compound, space group, system, functional, result, lab value
SbB3P3As, Cm, -, vdW-DF-C09, calculated band gap 0.00 eV, -
Mn2Co4SiGe, P4/mmm, -, r2SCAN-L, density of states within about 0.2 eV of the Fermi level 0.300 states/eV per atom; spin polarisation near the Fermi level 99.67 %; largest spin moment on one atom 3.154 μB, -
LiAg2InCl6, R3, -, PET-MAD-S 1.6 (machine-learned potential), volume 22.8 Å³ per atom, -
Cu3AsTe4, Pmn21, -0.75% biaxial strain in the (001) plane, r²SCAN, "density of states within about 0.4 eV of the Fermi level 0.393 states/eV per atom; energy relative to the unstrained cell 1.214 meV/atom; mean in-plane stress, positive in tension -0.846 GPa", -
Ti5Mo4Co, P4/mmm, -, r2SCAN+rVV10, density of states within about 0.2 eV of the Fermi level 1.258 states/eV per atom; spin polarisation near the Fermi level -0.44 %; largest spin moment on one atom 1.257 μB, -
W2RuCo2Si4, P3m1, -, PET-OMat-S (machine-learned potential), elastic constant C44 67.68 GPa; Poisson's ratio (Hill average) 0.329; longitudinal speed of sound in a polycrystal 5.693 km/s; transverse speed of sound in a polycrystal 2.874 km/s; elastic Debye temperature 391.4 K, -
Ga6SbN2As5, Cm, -, HSE06, calculated smallest direct gap 0.918 eV, -
alpha-silver antimony disulfide, C2/c, -2.4% biaxial strain in the (100) plane, r²SCAN, volume 23.6 Å³ per atom, unstrained AgSbS2 (C2/c): volume = 23.17 Å³/atom (diffraction)